Computed values

Crystal; Symmetry; Case; Method; Remark; Result; lab value
MgFeO₂; R-3m; -; PBEsol; -; "lattice parameter a 2.955 angstrom; unit-cell parameter c 15.02 angstrom; crystallographic density D_x 4.920 g cm⁻³; mean nearest-neighbor separation 2.098 angstrom; smallest first-neighbour distance of magnesium 2.079 angstrom; first-shell Mg bond distance (max.) 2.079 angstrom"; -
GaAlNP; P3m1; ε_biax = +2% in the (0001) plane; r2SCAN; -; cell volume per atom 15.6 Å3/atom; -
Hf3TiB4; Cmmm; at 3 GPa; PBE; -; electronic density of states near the Fermi level (within about 0.2 eV) 0.521 states/eV per atom; -
ZrSnS₂Se₂; -; 2D sheet, biaxial strain ε_∥ = -1%; PBE; doubtful; electron work function 6.14 eV; -
GeSi₂N₄; Pm; uniaxial [100] strain of +1.5%; PBE; -; computed E_g 3.43 eV; -
MoSeTe; P-6m2; P-6m2 ordering, 7% unlike pairs; PET-OMat-S+D3(BJ) (machine-learned potential); -; cell volume per atom 21.8 Å3/atom; -
Cr₂Si; P-3m1; -2.4% biaxial strain parallel to (11-20), zero out-of-plane strain; PET-OMat-S (machine-learned potential); -; "strain energy 16.46 meV per atom; average in-plane normal stress (+ tensile, − compressive) -10.15 GPa"; -
Ba₂OsCdC₆; Fm-3m; -; r2SCAN; -; electronic density of states near the Fermi level (within about 0.2 eV) 0.542 states/eV per atom; -
ZrSnSe₄; -; 2D sheet, biaxial strain ε_∥ = -1.2%; PBEsol; -; "mean nearest-neighbor separation 2.675 angstrom; geometric thickness (center to center of the outermost atoms) 3.235 angstrom; smallest first-neighbour distance of tin 2.684 angstrom; first-shell Sn bond distance (max.) 2.765 angstrom"; -
ScAlN₂; P4/mmm; -; PBE; -; computed smallest direct gap 0.720 eV; -
Sc₂Se₃; -; 2D sheet; PBEsol; -; "mean nearest-neighbor separation 2.581 angstrom; geometric thickness (center to center of the outermost atoms) 5.384 angstrom; lattice parameter a 3.791 angstrom; b 9.325 angstrom; Sc-site bond distance averaged over the first neighbor shell 2.665 angstrom"; -
VTiSi₂; Cmmm; -; LDA; -; electronic density of states near the Fermi level (within about 0.2 eV) 0.660 states/eV per atom; -
MnCl₂; C2/m; -; HSE06; -; computed E_g 4.89 eV; -
BiSbTe₃; R3m; -; LDA; -; ΔH_f -0.16 eV per atom; -
β-Lu₂Si₂O₇; -; uniaxial [100] strain of +1.2%; PBEsol; -; "lattice parameter a 6.826 angstrom; b 8.804 angstrom; unit-cell parameter c 4.717 angstrom; crystallographic density D_x 6.203 g cm⁻³; mean nearest-neighbor separation 1.740 angstrom; smallest first-neighbour distance of oxygen 1.634 angstrom"; "Lu2Si2O7 (C2/m): a = 6.762, b = 8.835, c = 4.711 Å (293 K, X-ray diffraction, on the paper's own axes); unstrained Lu2Si2O7 (thortveitite type, monoclinic, C2/m): density = 6.23 g/cm³"
trigonal Te; P3₁21; ε_biax = +1.5% in the (11-20) plane; PBE+D3(BJ); -; cell volume per atom 32.5 Å3/atom; unstrained Te (P3121): volume = 34.00 Å³/atom (diffraction)
Ca₂MgH₄P₂O₁₀; P-1; -; vdW-DF-C09; -; hole eff. mass (directional harmonic avg.) 2.886 m0; -
AsTe; Fm-3m; ε_biax = -0.5% in the (111) plane; PBEsol; -; computed E_g 0.00 eV; -
C15 ScNi₂; -; -; LDA; -; lowest optical-branch frequency at the BZ center (negative for an imaginary mode) 112.9 cm-1; -
SbTe; Fm-3m; initial symmetry R-3m; MS2; doubtful; electronic density of states near the Fermi level (within about 0.2 eV) 0.643 states/eV per atom; -
Mg2SiGeO6; R3; +1.5% biaxial strain in the (0001) plane; MACE-MPA-0+D3(BJ) (machine-learned potential); -; "strain energy 6.219 meV per atom; average in-plane normal stress (+ tensile, − compressive) 6.981 GPa"; -
HfMoCN; P3m1; -; PET-OMAD-S (machine-learned potential); -; K_0 290 GPa; -
PbTaGe2; Pmm2; -; PBEsol; -; "crystallographic density D_x 8.818 g cm⁻³; mean nearest-neighbor separation 2.639 angstrom; lattice parameter a 2.928 angstrom; b 4.586 angstrom; unit-cell parameter c 7.481 angstrom; average distance from the Ta site to its 4 nearest neighbors 2.739 angstrom"; -
ilmenite-type MgSiO₃; -; -; PBE; doubtful; hole eff. mass (directional harmonic avg.) 2.316 m0; -